Simulation summary

formula  space group  system  method  remark  volume [Å³/atom]  experiment
TiTa2W3N6  P3m1  -  GGA-PBEsol  -  10.2  -
Li3Rh6Si2Ge  Immm  -  r²SCAN+rVV10  -  12.0  -
ordered Si0.5Ge0.5TeI  P-1  -  rVV10  doubtful: it relaxed to a cell whose proportions differ from the given one's by over 8%  36.4  -
CaCoAuGe2  F222  -  GGA-PBEsol  -  17.8  -
ilmenite-type MgGeO3  R-3  -2% uniaxial strain along [0001]  AM05  -  9.7  unstrained MgGeO3 (R-3): volume = 9.67 Å³/atom (diffraction)
MoIr5  Cmmm  -  GGA-PBEsol  -  14.2  -
ordered Zn0.75Cd0.25Sn2  Pm-3m  -  GGA-PBEsol  -  25.3  -
NaSc2BiO6  R3  at a pressure of 4 GPa  HSE  -  12.3  -